Calculated properties

[DFT-r2SCAN] AgPdSrBa (Amm2, no. 38), -2% biaxial strain parallel to (001): longest distance from Sr to its first shell of neighbours = 3.625 Å, strain normal to the (001) plane = 2.097 %
[DFT-PBEsol] Ta7Ti (P4/mmm, no. 123): lowest optical phonon at the zone centre (negative if imaginary) = 80.70 cm⁻¹
[DFT-r2SCAN] AgTa3 (Pm-3n, no. 223): density = 15.21 g/cm³, mean distance to the nearest neighbour = 2.686 Å, lattice constant a = 5.218 Å, mean distance from the Ag site to its 12 nearest neighbours = 2.917 Å
[DFT-HSE06] SrCa4CdS6 (C2/m), on the lattice of SrCa4CdSe6: computed smallest direct gap = 3.144 eV
[PET-OMat-S (machine-learned potential)] FeGa (Pm-3m): energy of formation = -0.04 eV per atom
[DFT-HSE06] lanthanum tungsten nitride (P2_1/m, no. 11), same cell size and shape as YWN3: computed smallest direct gap = 2.147 eV [experimental value: unstrained LaWN3 (R3c): smallest direct gap 2.2 eV (powder)]
[rVV10] trigonal GST147, [1-100] axis strained uniaxially by +0.8% (remark: doubtful: the gap is so narrow that the bands may be crossed or inverted): computed smallest direct gap = 0.122 eV
[SevenNet-l3i5 (machine-learned potential)] PdCa2N2 (I4/mmm, no. 139): volume = 16.2 Å³ per atom